Calculated properties

ZrTi5N6 (C2/m) by PET-OMat-S (machine-learned potential) → Voigt–Reuss–Hill shear modulus 145.9 GPa, isotropic Young's modulus in the Voigt–Reuss–Hill (VRH) scheme 368.6 GPa, Poisson's ratio νH in the Hill approximation 0.263, longitudinal acoustic velocity (polycrystalline average) 8.922 km/s, vt (polycrystal) 5.059 km/s, Debye characteristic temperature from elastic data 775.7 K
Ru2CoPtAl4 (Cmmm) by MACE-MPA-0 (machine-learned potential) → Voigt–Reuss–Hill shear modulus 107.1 GPa, isotropic Young's modulus in the Voigt–Reuss–Hill (VRH) scheme 272.6 GPa, Poisson's ratio νH in the Hill approximation 0.273, longitudinal acoustic velocity (polycrystalline average) 6.250 km/s, vt (polycrystal) 3.495 km/s, Debye characteristic temperature from elastic data 488.2 K
ordered NbAs0.25P0.75 (Pmm2) by SevenNet-l3i5 (machine-learned potential) → Voigt–Reuss–Hill shear modulus 93.08 GPa, isotropic Young's modulus in the Voigt–Reuss–Hill (VRH) scheme 238.2 GPa
2H-AlP by GFN1-xTB (tight binding) → Voigt–Reuss–Hill shear modulus 36.95 GPa, isotropic Young's modulus in the Voigt–Reuss–Hill (VRH) scheme 93.94 GPa, elastic stiffness c11 122.4 GPa, elastic stiffness c12 48.03 GPa, elastic stiffness c13 33.59 GPa, elastic stiffness c33 140.3 GPa
AlBP2 (P3m1) by GGA-PBE → Voigt–Reuss–Hill shear modulus 71.24 GPa, isotropic Young's modulus in the Voigt–Reuss–Hill (VRH) scheme 173.5 GPa, elastic stiffness c11 192.5 GPa, elastic stiffness c12 45.17 GPa, elastic stiffness c13 42.70 GPa
BaCaZr2O6 (P4/mmm) by PET-OMat-S+D3(BJ) (machine-learned potential) → Voigt–Reuss–Hill shear modulus 80.06 GPa, isotropic Young's modulus in the Voigt–Reuss–Hill (VRH) scheme 205.3 GPa, elastic stiffness c11 314.6 GPa, elastic stiffness c12 82.90 GPa, elastic stiffness c13 75.50 GPa, elastic stiffness c33 316.9 GPa
rhombohedral GeTe by MACE-MPA-0 (machine-learned potential) → Voigt–Reuss–Hill shear modulus 14.93 GPa, isotropic Young's modulus in the Voigt–Reuss–Hill (VRH) scheme 38.57 GPa, elastic stiffness c11 72.87 GPa, elastic stiffness c12 20.49 GPa, elastic stiffness c13 20.36 GPa, elastic stiffness c33 32.20 GPa [expt.: shear modulus 23.4 GPa (ultrasonic pulse-echo time of flight), Young's modulus 50.9 GPa (resonant ultrasound spectroscopy at room temperature)]
GeWO5 (Amm2) by PET-OMat-S (machine-learned potential) → Voigt–Reuss–Hill shear modulus 77.54 GPa, isotropic Young's modulus in the Voigt–Reuss–Hill (VRH) scheme 201.3 GPa, Poisson's ratio νH in the Hill approximation 0.298, longitudinal acoustic velocity (polycrystalline average) 6.631 km/s, vt (polycrystal) 3.555 km/s, Debye characteristic temperature from elastic data 502.6 K
Al2NP (P-4m2), fixed Ga2NP cell by PBE+D3(BJ) → Voigt–Reuss–Hill shear modulus 64.93 GPa, isotropic Young's modulus in the Voigt–Reuss–Hill (VRH) scheme 158.3 GPa, elastic stiffness c11 180.8 GPa, elastic stiffness c12 35.89 GPa, elastic stiffness c13 67.59 GPa, elastic stiffness c33 140.8 GPa
Zr2TiMoSi8 (P2) by MACE-MPA-0 (machine-learned potential) → Voigt–Reuss–Hill shear modulus 97.87 GPa, isotropic Young's modulus in the Voigt–Reuss–Hill (VRH) scheme 245.9 GPa
MnFe2Co3Ni6 (Pmm2) by MACE-MPA-0 (machine-learned potential) → Voigt–Reuss–Hill shear modulus 94.78 GPa, isotropic Young's modulus in the Voigt–Reuss–Hill (VRH) scheme 242.6 GPa, Poisson's ratio νH in the Hill approximation 0.280, longitudinal acoustic velocity (polycrystalline average) 6.025 km/s, vt (polycrystal) 3.330 km/s, Debye characteristic temperature from elastic data 492.8 K
AsTaF8 (Cmmm) by PET-MAD-S 1.6+D3(BJ) (machine-learned potential) → Voigt–Reuss–Hill shear modulus 13.69 GPa, isotropic Young's modulus in the Voigt–Reuss–Hill (VRH) scheme 33.32 GPa, Poisson's ratio νH in the Hill approximation 0.217